## Rh10SnPb (Cmmm), 1 + 1 superlattice
r2SCAN results
mean atomic volume: 14.9 Å³/atom

## Ni2SnTe2, 2D form, bilayer, parallel stacking, Te over Te
TM results
DOS near EF (about ±0.2 eV): 0.618 states/eV per atom

## Sr2CuO3 (Immm)
PBEsol results
mean atomic volume: 14.2 Å³/atom
experimental value: volume 14.54 Å³/atom (diffraction)

## Mn2CoNiSi2 (Pmc21), superlattice, 1/1 stacking
HSE06 results
DOS near EF (about ±0.4 eV): 0.281 states/eV per atom
spin polarization P close to the Fermi level: -12.03 %
maximum spin magnetic moment on a single atom: 3.596 Bohr magnetons

## MnCuCo4Sn2 (P4/mmm), 1 + 1 superlattice
HSE03 results
remark: doubtful: it relaxed to a cell whose proportions differ from the given one's by over 8%
net magnetization: 1.40 μB per atom

## Ti4InPb (Amm2), superlattice, 1/1 stacking
PET-OMat-S (machine-learned potential) results
mean atomic volume: 19.0 Å³/atom

## BaAlSnH (P3m1)
HSE06 results
computed VBM–CBM gap: 1.10 eV

## Mg5Cd5Y2 (Pmma), superlattice, 2/2 stacking
PBEsol results
mean atomic volume: 22.7 Å³/atom

## LiCu2Pd2In (P-4m2), 2 + 2 superlattice
PBEsol results
DOS near EF (about ±0.4 eV): 0.380 states/eV per atom

## BaPbTi2O6 (P4mm), superlattice, 1/1 stacking
MACE-MPA-0 (machine-learned potential) results
mean atomic volume: 13.4 Å³/atom

## LaYAu2O4 (P-3m1), superlattice, 1/1 stacking
PBEsol results
mean atomic volume: 17.6 Å³/atom

## Hg2Mg4S2Te3Se (Cm)
PBEsol results
remark: doubtful: the gap is so narrow that the bands may be inverted
CBM effective mass: 0.06 m_0

## TlInSb4 (P6/mmm), superlattice, 2/2 stacking
PBEsol results
formation energy from the elements: 0.06 eV/atom

## InAl2GaAs2Sb2 (P1)
EV93 results
CBM effective mass: 0.08 m_0

## HfZrTi2N4 (P2/m)
PBEsol results
formation energy from the elements: -1.93 eV/atom

## Mg2Si (Fm-3m)
WC results
remark: doubtful: the gap is so narrow that the bands may be crossed or inverted
computed VBM–CBM gap: 0.13 eV
experimental value: band gap 0.77 eV (cubic)